formula & symmetry & system & theory & remark & result & experimental value \\
\hline
Y2Te3 & Fddd & - & G0W0 with spin-orbit coupling & - & computed band gap 1.48 eV & - \\
GaAlTe2 & P-6m2 & - & DFT (r2SCAN) & - & electronic permittivity by r2SCAN 7.27 & - \\
orthorhombic zirconium zinc nitride (Zr$_{3}$ZnN) & Cmcm & - & phonons alone in r2SCAN, at 300 K & - & mean free path of electrons at 300 K in r2SCAN, with any correction for spin-orbit coupling 3.4 nm; phonon-limited resistivity at 300 K 57.27 μΩ cm & - \\
NiTiTeO6 & P42nm & temperature: 300 & r2SCAN+U & - & share of the heat-carrying phonons' scattering that is by four-phonon collisions at 300 K by the Boltzmann equation in r2SCAN+U 2.9 %; free path beyond which half of the heat is carried at 300 K by the Boltzmann equation in r2SCAN+U 82.5 nm & - \\
orthorhombic Si$_{2}$Se$_{3}$ & Pnma & - & r2SCAN+rVV10 & - & density 4.30 g/cm³; energy above competing phases 242 meV/atom; cohesive energy 3.76 eV/atom & - \\
Sr4As2O & I4/mmm & - & r2SCAN+rVV10 & - & energy of formation -1.88 eV per atom & - \\
trigonal magnesium manganese arsenide (MgMn$_{2}$As$_{2}$) & P$\bar{3}$m1 & - & r2SCAN, quasi-harmonic to first order & - & mean Grüneisen parameter at 300 K by r2SCAN 1.39; thermal pressure coefficient at 300 K by r2SCAN 2.78 MPa/K & - \\
langasite-type Ba$_{3}$Ga$_{3}$TaSi$_{2}$O$_{14}$ & - & - & DFT (r2SCAN) & - & lattice thermal conductivity in its best direction at 300 K by the Boltzmann equation in r2SCAN 3.72 W/(m K) & - \\
dolomite-type Mg$_{0.5}$Cd$_{0.5}$CO$_{3}$ & - & - & r2SCAN+rVV10 & - & bulk modulus 117 GPa & - \\
tetragonal lanthanum iridium silicide (LaIrSi$_{3}$) & I4mm & - & DFT (r2SCAN) & - & logarithmic mean energy of the phonons that couple in r2SCAN 21.8 meV; London penetration depth without defects in r2SCAN 58 nm; coherence length without defects in r2SCAN 931 nm; product of λ and the phonons' mean square energy in r2SCAN 321 meV² & - \\
Ti6VIr5 & Cmmm & - & DFT (r2SCAN) & - & volume 14.7 Å³ per atom & - \\
Sr(SeH)I & P63mc & - & at 0 K, r2SCAN+rVV10 & - & largest clamped Pockels coefficient r 3.90 pm/V; largest clamped n³r 24.8 pm/V; clamped n³r over the permittivity along the field in the best direction 3.46 pm/V & - \\
Sc2IrGa & Fm-3m & - & DFT (r2SCAN) & - & density 8.32 g/cm³; energy above competing phases 39 meV/atom; cohesive energy 5.37 eV/atom; states at Fermi level 0.44 per eV per atom & - \\
MnFeCo2 & P4/mmm & (112) surface & DFT (r2SCAN) & - & work function 4.11 eV & - \\
tetragonal SnGe$_{2}$O$_{6}$(101) surface & P4$_{2}$/mnm & - & DFT (r2SCAN) & - & ionization potential 8.20 eV & - \\
HfZr2N & C2221 & - & DFT (r2SCAN) & - & net moment 0.00 μB per atom & - \\
orthorhombic barium lead oxide (BaPbO$_{3}$) & Imma & - & r2SCAN0 & without LO-TO splitting & top optical phonon 695 cm⁻¹ & - \\
Hf$_{2}$SnC MAX phase & - & - & DFT (r2SCAN) & - & density 11.70 g/cm³; energy above competing phases -25 meV/atom; cohesive energy 6.77 eV/atom; states at Fermi level 0.37 per eV per atom & density = 11.8 g/cm³ \\
rhombohedral scandium indium oxide (ScInO$_{3}$) & R$\bar{3}$ & - & hybrid DFT (HSE06) & - & computed least direct gap 5.13 eV; density 5.68 g/cm³; energy above competing phases 39 meV/atom & - \\
chalcopyrite CuGaTe$_{2}$ & - & - & HSE06+D3 & - & computed least direct gap 1.58 eV; density 6.15 g/cm³; energy above competing phases -46 meV/atom & band gap = 1.24 eV (chalcopyrite), density = 5.99 g/cm³ (chalcopyrite) \\
LiVSi$_{2}$O$_{6}$ pyroxene & - & - & r2SCAN+U & - & volume 10.4 Å³ per atom & volume = 10.33 Å³/atom (293 K, diffraction) \\
BaO$_7$Te$_2$Zn & Ama2 & - & DFT (r2SCAN) & - & density 6.03 g/cm³; energy above competing phases -16 meV/atom; cohesive energy 4.24 eV/atom & - \\
hexagonal lanthanum nickel phosphide (La$_{2}$NiP$_{2}$) & P6$_{3}$/mmc & - & DFT (PBEsol) & - & net moment 0.00 μB per atom & - \\
AgCuZnGeTe4 & I-4 & (121) surface & DFT (r2SCAN) & - & surface energy 0.35 J/m² & - \\